When K2NiF4-type TiSr2O4 is calculated with hybrid DFT (HSE06), the calculated minimum direct energy gap is 3.72 eV.

When CsClF2 [P6_3/mmc, no. 194] is calculated with hybrid DFT (HSE06), the calculated minimum direct energy gap is 5.59 eV, the density is 2.76 g/cc and the decomposition energy (negative if stable) is -76 meV/atom.

We ran hybrid DFT (HSE06) on TiHfBa2O6 [Fm-3m, no. 225] and found that its calculated minimum direct energy gap is 4.03 eV, its density is 7.34 g/cc and its decomposition energy (negative if stable) is 5 meV/atom.

When Pb2RbF5 [Immm, no. 71] is calculated with hybrid DFT (HSE06), the calculated minimum direct energy gap is 5.49 eV, the bandgap calculated with spin–orbit coupling (SOC) is 4.83 eV, the density is 6.39 g/cc and the decomposition energy (negative if stable) is 47 meV/atom.

We ran hybrid DFT (HSE06) on PtS-type PtO and found that its calculated minimum direct energy gap is 1.03 eV.

When S3Br2 [P2/c, no. 13] is calculated with hybrid DFT (HSE06), the calculated minimum direct energy gap is 2.20 eV.

When GaPN2 [P21] is calculated with hybrid DFT (HSE06), the calculated minimum direct energy gap is 3.75 eV, the density is 4.01 g/cc and the decomposition energy (negative if stable) is 73 meV/atom.

We ran hybrid DFT (HSE06) on Ba3K3AsP2 [Imm2, no. 44] and found that its calculated minimum direct energy gap is 1.90 eV.

When CuLaSrS3 [Pnma, no. 62] is calculated with hybrid DFT (HSE06), the calculated minimum direct energy gap is 2.03 eV, the density is 4.77 g/cc and the decomposition energy (negative if stable) is -23 meV/atom. Experimentally, CuLaSrS3 (alloy, Pnma) has a band gap of 1.86 eV (diffuse reflectance).

We ran r2SCAN+rVV10 on MgCs2I2Cl2 [I4/mmm, no. 139] and found that its calculated minimum direct energy gap is 4.08 eV.

We ran hybrid DFT (HSE06) on SnIBr [Pnma, no. 62] and found that its calculated minimum direct energy gap is 3.06 eV.

We ran hybrid DFT (HSE06) on V2SrO6 [C2/m, no. 12] and found that its calculated minimum direct energy gap is 4.63 eV.

When HgLi2O2 [I4/mmm, no. 139] is calculated with hybrid DFT (HSE06), the calculated minimum direct energy gap is 2.15 eV.

We ran hybrid DFT (HSE06) on Y2BaTe4 [Pnma, no. 62] and found that its calculated minimum direct energy gap is 1.42 eV.

We ran hybrid DFT (HSE06) on Ti2LiNa3O6 [C2/c, no. 15] and found that its calculated minimum direct energy gap is 5.07 eV, its density is 3.58 g/cc and its decomposition energy (negative if stable) is 11 meV/atom.

We ran hybrid DFT (HSE06) on NaRb2As [Cmcm, no. 63] and found that its calculated minimum direct energy gap is 0.68 eV, its density is 2.91 g/cc and its decomposition energy (negative if stable) is 18 meV/atom.